We ran r²SCAN on Ti₂VMnOs₄ [I4/mmm] and found that its bulk modulus is 272 GPa. When CaLu₂HfO₆ [Pc] is calculated with r2SCANh, the formation energy is -3.73 eV per atom. When V2Be3Si [Cmcm] is calculated with r²SCAN, the formation energy is -0.46 eV per atom. When IrAlSi [P4/nmm] is calculated with r²SCAN, the calculated band gap is 0.00 eV. When CoIBr [Cc] is calculated with r2SCAN+U+rVV10, the largest altermagnetic splitting is 0.25 eV, the mean altermagnetic splitting is 0.063 eV and the lead of the best altermagnetic order over the best other is 6.5 meV per magnetic atom. We ran GW (G₀W₀@r2SCAN) on GeP2 [P-421m] and found that its calculated band gap is 1.78 eV. We ran r2SCAN+rVV10 on La₂SbI₂ [P3̄m1] and found that its density is 5.52 g/cm³, its energy above competing phases is -45 meV/atom, its cohesive energy is 4.48 eV/atom and its states at Fermi level is 0.36 per eV per atom. We ran HSE06+D3 on OsSe₂ [Pa3̄] and found that its volume is 16.9 Å³ per atom. As measured, OsSe2 (Pa-3) has a volume of 17.52 Å³/atom (diffraction). When ThCr2Si2-type BaCo₂As₂ is calculated with PBE, the largest atomic moment is 0.47 μB, the magnetisation is 0.11 T, the size of the spin polarisation at Fermi level is 27 % and the lead of parallel spins over the best other order is 1 meV per magnetic atom. When wolframite-type MnMoO₄ is calculated with r²SCAN, the formation energy is -2.16 eV per atom. Measurements on MnMoO4 (C2/m) find a formation enthalpy of -290.7 kcal/mol, or -2.101 eV/atom (298 K). We ran r²SCAN on AlGeSbO₆ [P312] and found that its calculated least direct gap is 2.14 eV. When TlCoS₂ [R3̄m] is calculated with r2SCAN+rVV10, the density is 7.41 g/cm³, the energy above competing phases is 69 meV/atom, the cohesive energy is 3.80 eV/atom and the states at Fermi level is 0.39 per eV per atom.